Computed values

tetragonal GaMn2NTi in #123 by r2SCAN => largest atom-resolved magnetic moment 3.15 μB, magnetic polarization J 0.00 T, magnitude of the spin polarisation of the Fermi-level density of states 0.0 %, min(E_non-FM) − E_FM -38 meV per magnetic atom
triclinic AuCl7Ta in #1, no spin by r2SCAN+D4 => formation energy -1.22 eV/atom
tetragonal FeMnO5Sr2 in #107 by r2SCAN => computed energy gap 1.14 eV
monoclinic Al2CoMg in #14 by r2SCAN+rVV10 => V/N 14.8 Å^3/atom
CoVO(AsO4) in C2/c by r2SCAN => formation energy -1.72 eV/atom
cubic Os2SiV in #225 by PBE => net magnetization 0.00 μB per atom
CsRb5O3 in Amm2 by HSE06 => computed smallest valence-to-conduction band separation at the same k-point 2.86 eV
tetragonal BiCs2In in #110 by r2SCAN => net magnetization 0.00 μB per atom
tetragonal ClHfSi in #129 by r2SCAN+rVV10 => net magnetization 0.00 μB per atom
orthorhombic CaIrO4 in #43 by r2SCAN => net magnetization 0.00 μB per atom
orthorhombic B2CoIr2Y in #65, no spin by r2SCAN => computed energy gap 0.00 eV
LiMo3Se3Br in P-1, no spin by r2SCAN => shear modulus 30 GPa, Young's modulus E 76 GPa
hexagonal ErPtSn in #189 by PBE (remark: 4f moments left out) => net magnetization 0.00 μB per atom
monoclinic AsB2BiO6 in #4 by DD-RSH-CAM with spin-orbit coupling => computed lowest direct band-to-band transition energy minus band gap in DD-RSH-CAM 0.02 eV
rhombohedral CGaNbTi in #166 by r2SCAN => volumetric mass density 6.60 g cm⁻³, E_hull (compound itself excluded from the hull) 68 meV/atom, E_coh per atom 6.08 eV/atom, density of states at the Fermi energy 0.36 per eV per atom
monoclinic BiCsP2S6 in #4 by r2SCAN => r2SCAN electronic dielectric constant 5.41
tetragonal silver perrhenate in #141 by r2SCAN => volumetric mass density 6.26 g cm⁻³, E_hull (compound itself excluded from the hull) 44 meV/atom, E_coh per atom 5.00 eV/atom; vs experiment: AgReO4 (I41/a): density 7.05 g/cm³ (298 K)
Sc3Mn3SiP2 in P-62m by r2SCAN => volumetric mass density 4.66 g cm⁻³, E_hull (compound itself excluded from the hull) -15 meV/atom, E_coh per atom 4.68 eV/atom, density of states at the Fermi energy 0.44 per eV per atom
SiP2H2 in Fdd2 by r2SCAN => formation energy -0.07 eV/atom
trigonal BiPtTe in #156 by r2SCAN => V/N 26.6 Å^3/atom
CaZnF4 in I41/a by r2SCAN+rVV10 => V/N 12.4 Å^3/atom; vs experiment: volume 13.00 Å³/atom (diffraction)
triclinic potassium hydrogen sulfate in #1 by r2SCAN+rVV10 => V/N 13.0 Å^3/atom; vs experiment: KHSO4 (Pbca): volume 13.96 Å³/atom (294 K, diffraction)
tetragonal MnRb2S2 in #132 by r2SCAN => volumetric mass density 3.27 g cm⁻³, E_coh per atom 3.40 eV/atom
cubic AgCrF6K2 in #225 by r2SCAN+U => V/N 15.5 Å^3/atom
monoclinic Br5CoFSn in #4 by r2SCAN => volumetric mass density 4.22 g cm⁻³, E_hull (compound itself excluded from the hull) 26 meV/atom, E_coh per atom 2.94 eV/atom
LiY2Ni2 in P4/mbm by r2SCAN+rVV10 => formation energy -0.21 eV/atom
triclinic Ca2O6RuSc in #1 by r2SCAN => largest atom-resolved magnetic moment 1.52 μB, magnetic polarization J 0.00 T, min(E_non-FM) − E_FM -24 meV per magnetic atom
orthorhombic O3SrTc by PBE => formation energy -2.11 eV/atom
triclinic I10OsY6 in #2 by r2SCAN+rVV10 => V/N 36.9 Å^3/atom
orthorhombic lead metasilicate in #19 by PBE => net magnetization 0.00 μB per atom
rhombohedral Cl6NaTc in #148 by r2SCAN+rVV10 => V/N 23.6 Å^3/atom
cubic thallium(I) hexafluorophosphate in #225 by r2SCAN => V/N 21.8 Å^3/atom; vs experiment: TlPF6 (Pa-3): volume 15.64 Å³/atom (diffraction)